- BeO (space group Pm-3n): r²SCAN+rVV10 cell volume per atom 8.3 Å^3/atom; vs measured: BeO (P63mc): volume 6.90 Å³/atom (diffraction)
- ZnSc2S4 thiospinel, neutral vacancy on the sulfur sublattice, S-rich: r²SCAN+rVV10 E_form 3.13 eV